DFT results

| Crystal | Space group | Functional | Remark | Result | experimental value |
|---|---|---|---|---|---|
| rubidium hexaiodotellurate | Fm-3m, No. 225 | LAK | - | lattice constant a 11.822 Å | - |
| Zr2InC MAX phase | P6_3/mmc, No. 194 | DFT (r2SCAN) | - | cohesive energy 6.17 eV per atom | - |
| cervantite (antimony tetroxide) | - | DFT (r2SCAN) | - | volume 13.0 Å³/atom | volume 12.81 Å³/atom (diffraction) |
| α-calcium | - | optB88-vdW | - | volume 40.3 Å³/atom | volume 43.93 Å³/atom (298 K, diffraction) |
| CuCd(SeO3)2 | P2_1/c, No. 14 | rVV10 | - | formation energy -0.93 eV/atom | - |
| K4Nb6O17 | Pna21 | optB86b-vdW | - | formation energy -2.74 eV/atom | - |
| ZrSnS3 | Pnma | r2SCANh | - | lattice constant a 9.447 Å; lattice constant b 3.738 Å; lattice constant c 14.173 Å | a = 9.188, b = 3.717, c = 13.839 Å (diffraction, on the paper's own axes) |
| Bi2Hg3S2Cl8 | C2/m, No. 12 | DFT (r2SCAN) | - | formation energy -0.89 eV/atom | - |
| BaCoF4 | Cmc21 | r2SCAN+rVV10 | - | lattice constant a 4.201 Å; lattice constant b 14.301 Å; lattice constant c 5.789 Å | a = 4.217, b = 14.657, c = 5.866 Å (296 K, diffraction, on the paper's own axes) |
| cesium hydroxide | Cmc2_1, No. 36 | revPBE+D3 | - | formation energy -1.32 eV/atom | CsOH (II): formation enthalpy -407 kJ/mol |
| Na2Be4(B2O5)(BO3)2 | P1, No. 1 | DFT (PBEsol) | - | lattice constant a 8.849 Å; lattice constant b 12.775 Å; lattice constant c 15.261 Å; cell angle α 89.99 degrees; cell angle β 89.97 degrees; cell angle γ 69.65 degrees | - |
| PrNi5 | P6/mmm, No. 191 | vdW-DF-cx | 4f moments left out | magnetic moment 0.23 μB/atom | - |
| rock salt sodium bromide | Fm-3m, No. 225 | vdW-DF3-opt2 | - | TO phonon at Γ 143 cm⁻¹ | zone-centre TO phonon 134 cm⁻¹ (infrared reflectivity oscillator fit) |
| PdGa | P213 | DFT (PBEsol) | - | formation energy -0.70 eV/atom | formation enthalpy -0.742 eV per atom (give or take 0.024, by high-temperature direct synthesis calorimetry) |
| trirutile cobalt antimonate | - | r2SCAN+D4 | - | formation energy -1.57 eV/atom | - |
| α-NaFeO2-type KBiSe2 | - | DFT (PBEsol) | - | formation energy -0.79 eV/atom | - |